Simulation summary

Crystal & Space group & Case & expt. & Functional & Result \\
\hline
orthorhombic HfZrNi4Si4 & No. 65 & superlattice with 1/1 periodicity & - & WC & N(E) within ~0.4 eV of EF 0.584 states/eV per atom \\
tetragonal LaYMgAl & No. 99 & - & - & DFT-LDA & N(E) within ~0.4 eV of EF 0.830 states/eV per atom \\
Fe2NiGa inverse Heusler alloy & - & - & saturation moment per atom 1.222 μB (inverse Heusler, Hg2CuTi type, SQUID magnetometry) & MS-PBEl & magnetic moment per atom 1.25 Bohr magnetons per atom \\
orthorhombic Pd4Au & No. 71 & - & - & EAM (force field) & Debye characteristic temperature from elastic data 238.7 K \\
orthorhombic BaSrFe2Co2P4 & No. 21 & superlattice with 2/2 periodicity & - & MACE-MPA-0 (machine-learned potential) & E_f -0.83 eV atom⁻¹ \\
tetragonal Mn4Fe & No. 87 & - & - & r²SCAN & magnetic moment per atom 1.30 Bohr magnetons per atom \\
B82-Zr2Al & No. 194 & - & - & revTPSS & N(E) within ~0.4 eV of EF 0.953 states/eV per atom \\
tetragonal ScAuCd & No. 123 & - & - & GGA-PBEsol & E_f -0.53 eV atom⁻¹ \\
CsRbKCu3AsP & R3m & 1 + 1 superlattice & - & HSE & calculated bandgap energy 2.08 eV \\
trigonal Li2LaYCu4P4 & No. 164 & superlattice with 2/2 periodicity & - & r²SCAN & N(E) within ~0.4 eV of EF 0.078 states/eV per atom \\
MnSeS & P3m1 & 1 + 1 superlattice & - & rev-vdW-DF2 & E_f -0.57 eV atom⁻¹ \\
HfFeIr2Co2AlGa & Pm & 2 + 2 superlattice & - & GGA-PBEsol & magnetic moment per atom 0.70 Bohr magnetons per atom \\